Computed values

Calculations on triclinic yttrium diselenide (YSe2) (space group P-1, No. 2) with SevenNet-0+D3(BJ) (machine-learned potential) (remark: doubtful: it relaxed to a cell whose proportions differ from the given one's by over 8%) yield a volume of 26 Å³/atom.
Calculations on tetragonal niobium sulfide (Nb2S) (space group P4/nmm, No. 129) with GFN1-xTB (tight binding) (remark: doubtful: it relaxed to a cell whose proportions differ from the given one's by over 8%) yield a volume of 17 Å³/atom.
With r²SCAN, we obtain for orthorhombic NiAgIn2 intermetallic (space group Imm2, No. 44) a volume of 19 Å³/atom.
Calculations on tetragonal PtIn2 intermetallic (space group I4/mcm, No. 140) with r²SCAN yield a volume of 20 Å³/atom. As measured, PtIn2 (Fm-3m) has a volume of 21.37 Å³/atom (diffraction).